Simulation summary

According to MACE-MPA-0 (machine-learned potential), tetragonal BaPbHf2O6 (P4/mmm, No. 123) (+5.4% shear deformation between [100] and [001]) has a ΔE vs. the undeformed cell of 10.62 meV/atom and a shear stress of 4.304 GPa.
According to PBE, rock-salt YBi (Fm-3m) has a Poisson's ratio (Voigt–Reuss–Hill average) of 0.265, a longitudinal sound velocity vl (polycrystalline) of 3.490 km/s, a polycrystalline transverse sound velocity of 1.973 km/s, a Debye temperature (elastic) of 206.5 K and a mean Fermi velocity ⟨vF⟩ of 6.989 10⁵ m/s.
According to r²SCAN, trigonal WMoAl10 (P312, No. 149) (at p = 8 GPa) has an average DOS within approximately ±0.4 eV of the Fermi level of 0.158 states/eV per atom.
At the PBE level, Ti2NbVN4 (C2/m) shows an average DOS within approximately ±0.2 eV of the Fermi level of 0.473 states/eV per atom.
According to PBE, orthorhombic Pb6W2O10Br3Cl (Amm2, No. 38) has a d_max from W to its first coordination shell of 1.939 angstrom.
At the PBEsol level, rhombohedral PtCuOSe (R3m, No. 160) shows an average DOS within approximately ±0.2 eV of the Fermi level of 0.637 states/eV per atom.
According to r²SCAN, tetragonal NbRh (P4/mmm, No. 123) has an average DOS within approximately ±0.2 eV of the Fermi level of 0.789 states/eV per atom, a mean Fermi velocity ⟨vF⟩ of 6.326 10⁵ m/s, a Hill shear modulus of 82.27 GPa, a modulus of elasticity (Hill average) of 221.4 GPa, an elastic stiffness constant C11 of 386.3 GPa and an elastic stiffness constant C12 of 134.7 GPa.
Experiment gives unstrained TiO2 (anatase, I41/amd) an electron mass of 1 m_e (single crystal). According to GFN1-xTB (tight binding), cubic titanium dioxide (TiO2) (Fd-3m, No. 227) (under biaxial strain of -2.4% in the (001) plane) has an effective mass of electrons of 1.75 mₑ.
According to PBEsol, a sheet of PbSe has a theoretical min. direct gap of 1.139 eV.
According to PET-OMAD-S (machine-learned potential), orthorhombic Sc7YN8 (Cmmm, No. 65) has a compression modulus of 196 GPa.
According to MACE-MPA-0 (machine-learned potential), a sheet of Ge2PBr (biaxially strained in plane by +2%) (remark: without LO-TO splitting) has a highest phonon wavenumber at q = 0 (without LO–TO splitting) of 348 cm⁻¹.
According to LAK, rhombohedral Ag3Cu2NiSn2 (R3m, No. 160) has a theoretical electronic band gap of 0.00 eV.
Measurements on ZnSe (F-43m) find a volume of 22.55 Å³/atom (diffraction). According to PET-MAD-S 1.6 (machine-learned potential), zinc selenide (ZnSe) has an atomic volume of 22.7 Å³/atom.
According to r2SCAN+D3(BJ), trigonal Cu2InAlSe4 (P-3m1, No. 164) has a theoretical min. direct gap of 1.113 eV.
Experiment gives SiC (P63mc) a formation enthalpy of -0.345 eV/atom (4H). At the r²SCAN level, 4H-silicon carbide (P63mc, No. 186) shows a heat of formation of -0.36 eV atom⁻¹.
According to PBEsol, Li2YInO4 (I-4m2) has a ρ_calc of 5.056 g/cm³, a mean nearest-neighbor separation of 2.195 angstrom, a length of lattice vector a of 4.398 angstrom, a c of 9.560 angstrom and a mean Y-site bond distance (CN = 6) of 2.238 angstrom.
At the PBEsol level, orthorhombic Hf2NiCu (Amm2, No. 38) (under biaxial strain of -1% in the (001) plane) shows a length of lattice vector a of 4.025 angstrom, a b lattice parameter of 3.194 angstrom, a c of 9.910 angstrom, a ρ_calc of 12.49 g/cm³, a mean nearest-neighbor separation of 2.596 angstrom and a shortest Cu nearest-neighbour distance of 2.540 angstrom.
At the LDA level, tetragonal RbLiPb2Cl6 (P4/mmm, No. 123) shows a ρ_calc of 3.594 g/cm³, a mean nearest-neighbor separation of 2.972 angstrom, a length of lattice vector a of 5.493 angstrom, a c of 11.02 angstrom and a mean Rb-site bond distance (CN = 12) of 3.913 angstrom.
At the PBEsol level, cubic BePr3PS4 (P-43m, No. 215) (same cell size and shape as BePr3PSe4) shows a mean nearest-neighbor separation of 2.507 angstrom and an average first-shell bond length around the S site of 2.152 angstrom.
At the SevenNet-l3i5 (machine-learned potential) level, ZrV3Si8 (Cm) shows a heat of formation of -0.41 eV atom⁻¹.
When TiSO5 (Pnma) is measured, a = 10.953, b = 5.152, c = 6.426 Å (298 K, diffraction, on the paper's own axes). When TiSO5 (phase not stated) is measured, the density is 2.96 g/cm³. At the PBE level, orthorhombic TiSO5 (Pnma, No. 62) shows a length of lattice vector a of 11.21 angstrom, a b lattice parameter of 5.310 angstrom, a c of 6.656 angstrom, a ρ_calc of 2.681 g/cm³ and a mean nearest-neighbor separation of 1.571 angstrom.
In experiments on SrTiO3 (Pm-3m), the volume is 11.91 Å³/atom (diffraction). According to rev-vdW-DF2, cubic STO (Pm-3m, No. 221) has an atomic volume of 12.1 Å³/atom.
According to PBE, hexagonal ZrSiC2 (P63mc, No. 186) (at p = 6 GPa) has a length of lattice vector a of 3.270 angstrom, a c of 11.20 angstrom, a ρ_calc of 4.593 g/cm³, a mean nearest-neighbor separation of 1.961 angstrom and a mean Zr-site bond distance (CN = 4) of 2.136 angstrom.
According to PBEsol, Hg5S3SeTe (R3m) has an atomic volume of 27.9 Å³/atom.